Calculated properties

We ran DFT-PBEsol on the (11-20) surface of AlInN$_2$ in P3m1 (6.6 Å thick layer) and found that its electron affinity χ is 4.33 eV.

When a sheet of Sb2S3 in C2/m (2 layers) is calculated with PBEsol+D3(BJ), the electron affinity χ is 4.90 eV.

We ran DFT-PBEsol on the (10-10) surface of AlC$_2$V in P6$_3$mc (8.5 Å thick layer) and found that its electron affinity χ is 5.12 eV.

We ran DFT-PBE on the (110) surface of BC8 silicon (H-terminated 9.4 Å slab) and found that its electron affinity χ is 4.00 eV.

When the (0001) surface of beta-tin nitride (6.9 Å thick layer) is calculated with DFT-PBEsol, the electron affinity χ is 5.08 eV.

We ran revTPSS on a 2D form of 2H-tungsten disulfide (4L) and found that its electron affinity χ is 4.06 eV. When WS2 (R3m) is measured, the electron affinity is 3.62 eV (film, 1 layer, inverse photoemission with UPS).

When the (100) surface of Al$_2$GaIn$_2$Sb$_5$ in Imm2 (9.1 Å thick layer) is calculated with DFT-PBEsol, the electron affinity χ is 3.73 eV.

When the (100) surface of As$_5$Ga$_4$In in Imm2 (8.3 Å thick layer) is calculated with DFT-PBE, the electron affinity χ is 3.90 eV.

We ran DFT-HSE06 on the (110) surface of rock-salt PbTe in Fm-3m (9.2 Å film) and found that its electron affinity χ is 3.70 eV. In experiments on PbTe (Fm-3m), the electron affinity is 4.6 eV (photoemission).

We ran DFT-PBEsol on the (010) surface of PdPtSe$_4$ in P2$_1$/c (11.8 Å thick layer) and found that its electron affinity χ is 4.47 eV.

When a 2D form of BiS$_3$Sb in Cm (layer count 1) is calculated with HSE06@PBE, the electron affinity χ is 4.74 eV.

We ran DFT-r2SCAN on the (11-20) surface of Cd$_5$S$_4$Se in R3m (4.2 Å thick layer) and found that its electron affinity χ is 3.72 eV.

When the (11-20) surface of As$_2$Ga$_5$Sb$_3$ in R3m (6.4 Å thick layer) is calculated with DFT-PBE, the electron affinity χ is 4.52 eV.

We ran DFT-PBEsol on the (001) surface of scheelite-type hafnium germanate (7.8 Å thick layer) and found that its electron affinity χ is 3.90 eV.

When the (010) surface of AsGa$_3$NP in Cm (3.7 Å thick layer) is calculated with vdW-DF-cx, the electron affinity χ is 3.46 eV.

We ran DFT-PBE on the (11-20) surface of BiCdPSn in R3m (4.5 Å thick layer) and found that its electron affinity χ is 4.06 eV.

We ran PBE+D3 on a 2D form of SSe$_3$Sn$_2$ in Pm (2L) (remark: doubtful) and found that its electron affinity χ is 5.72 eV.

When a neutral Se vacancy (next to 3 Sb) in a sheet of GeSb2Se2Te2 (28-atom cell) is calculated with LAK (remark: doubtful), the electron affinity χ is 5.61 eV.

We ran DFT-r2SCAN on the (11-20) surface of S$_2$TlY in R-3m (4.0 Å thick layer) and found that its electron affinity χ is 2.81 eV.

We ran rev-vdW-DF2 on a sheet of orthorhombic Sb2Se3 in Pnma (1 layer) and found that its electron affinity χ is 4.60 eV. Experiment gives Sb2Se3 (Pnma) an electron affinity of 4.15 eV.

We ran DFT-PBE on the (001) surface of beta-AlGaO$_3$ (11.1 Å thick layer) and found that its electron affinity χ is 4.74 eV.

We ran DFT-PBE on the (11-20) surface of As$_2$GaIn$_4$Sb$_3$ in R3m (8.9 Å thick layer) and found that its electron affinity χ is 3.65 eV.

When the (11-20) surface of GdLiSe$_2$ in R-3m (8.1 Å thick layer) is calculated with DFT-PBEsol, the electron affinity χ is 3.82 eV.

When a 2D form of Ga$_4$S$_2$SeTe is calculated with DFT (LDA), the electron affinity χ is 4.19 eV.